DFT results

Zr2N2O (C2/m); r²SCAN; V/N: 14.0 Å³ per atom
SnGaNi (F-43m, cubic); SevenNet-l3i5 (machine-learned potential); Voigt–Reuss–Hill shear modulus: 20.86 GPa; VRH-averaged elastic modulus E: 58.00 GPa; c11: 114.0 GPa; c12: 74.73 GPa; c44: 21.73 GPa; Hill-averaged Poisson ratio: 0.390
GaCo4Y (F-43m, cubic); r²SCAN; ρ_calc: 7.801 g/cm^3; average distance from each atom to its closest neighbor: 2.599 Å; unit cell dimension a: 6.951 Å; ⟨d⟩ from the Y site to its 16 NNs: 2.914 Å
Sr4Y3Sc5O16 (Pm); r2SCAN+D3(BJ)-ATM; computed bandgap: 4.05 eV
AlZnCu4 (C2/m, monoclinic), +1.5% biaxial strain in the (100) plane, other dimensions held; PBEsol; wavenumber of the lowest-lying optical phonon at the Brillouin zone centre (negative if imaginary): 115.6 cm-1
RbF2 (I4/mmm, tetragonal); vdW-DF3-opt2 (remark: doubtful: the average over energy may be far from the value at the Fermi level itself, and can even change the other way); D(E) averaged from about 0.4 eV below to about 0.4 eV above EF: 0.863 states/eV per atom
CaC2-type SrC2, -3% biaxial strain in the (001) plane; r²SCAN; V/N: 18.1 Å³ per atom; vs lab value: unstrained SrC2 (I4/mmm): volume 19.09 Å³/atom (diffraction)
Au4V (C2/m, monoclinic); PBEsol; V/N: 16.4 Å³ per atom
PbCaC4N4S4 (C2, monoclinic); BEEF-vdW; conduction-band effective mass: 1.02 m₀
SnZrPb2O7 (C2); r²SCAN (remark: without LO-TO splitting); highest optical phonon frequency at Γ: 670 cm-1
AlGa3In3As7 (R3m, rhombohedral); HSE06; computed min. direct gap: 0.657 eV
Cu3TlSe2 (C2/m, monoclinic); r²SCAN; mean interatomic distance between selenium and its 4 nearest neighbouring atoms: 2.463 Å
Ag3CuBr4Cl4 (C2/m, monoclinic); rVV10 (remark: doubtful); magnetization M: 0.07 μ_B/atom
RhSrSi6 (P4/mmm, tetragonal), on the lattice of SrRhAl6; MS-PBEl; computed bandgap: 0.00 eV
YLiOSe (R3m, rhombohedral); WC; conduction-band effective mass: 0.41 m₀
MoSiC2 (R3m, rhombohedral); PBEsol; bulk modulus B0: 224 GPa
rock-salt ZrC, +1% uniaxial strain along [111]; PBEsol; computed bandgap: 0.00 eV
In3PSb2 (P3m1, trigonal); PET-OMat-S (machine-learned potential) (remark: without LO-TO splitting); highest optical phonon frequency at Γ: 277 cm-1
Zr2Sc (I4/mmm, tetragonal); WC (remark: doubtful); average electron speed at the Fermi level: 2.364 10⁵ m/s
CaZn3SeTe3 (R3m); r2SCAN+D4; average ε∞: 6.539; long-wavelength refractive index n∞ averaged over polarisation directions: 2.557
Rb4ClBr3 (Pm-3m, cubic), +2.4% uniaxial strain along [110]; PET-MAD-S 1.6+D3(BJ) (machine-learned potential); wavenumber of the lowest-lying optical phonon at the Brillouin zone centre (negative if imaginary): 31.98 cm-1
Sn5GeSi3C (Cm, monoclinic), -1.5% biaxial strain in the (001) plane; r²SCAN; distance from silicon to the furthest atom in its first coordination sphere: 2.621 Å; perpendicular strain ε⊥ along the (001) normal: 1.175 %
Cd4HgSTe4 (R3m, rhombohedral); PET-MAD-S 1.6 (machine-learned potential); V/N: 33.2 Å³ per atom
PtCs2Cl2Br2 (Pmm2, orthorhombic); HISS; wavenumber of the lowest-lying optical phonon at the Brillouin zone centre (negative if imaginary): 48.91 cm-1
In4Se3S (R3m, rhombohedral); LDA (remark: without LO-TO splitting); highest optical phonon frequency at Γ: 269 cm-1
Ag2MgBa (R-3m, rhombohedral); PBEsol; V/N: 27.4 Å³ per atom
AsPO2F2 (P1, triclinic); AFQMC; E_coh: 4.147 eV per atom
Sc3Se2S (Immm, orthorhombic), +1% uniaxial strain along [001]; r²SCAN (remark: without LO-TO splitting); highest optical phonon frequency at Γ: 364 cm-1
Ag3Pt (Pm-3m, cubic); rVV10 (remark: without LO-TO splitting); highest optical phonon frequency at Γ: 170 cm-1
TlLaSSe (P-6m2, hexagonal), on the lattice of YTlSSe; PBEsol; wavenumber of the lowest-lying optical phonon at the Brillouin zone centre (negative if imaginary): 42.69 cm-1; average ε∞: 8.948; long-wavelength refractive index n∞ averaged over polarisation directions: 2.991; optical birefringence (extraordinary minus ordinary): 0.168
Sn2TiSe6 (C2/m, monoclinic); LDA; D(E) averaged from about 0.2 eV below to about 0.2 eV above EF: 0.300 states/eV per atom
SnGe4 (Imma), +1.2% biaxial strain in the (100) plane; GFN1-xTB (tight binding); strain energy: 2.243 meV/atom; average in-plane stress (σxx + σyy)/2 (tensile > 0): 1.089 GPa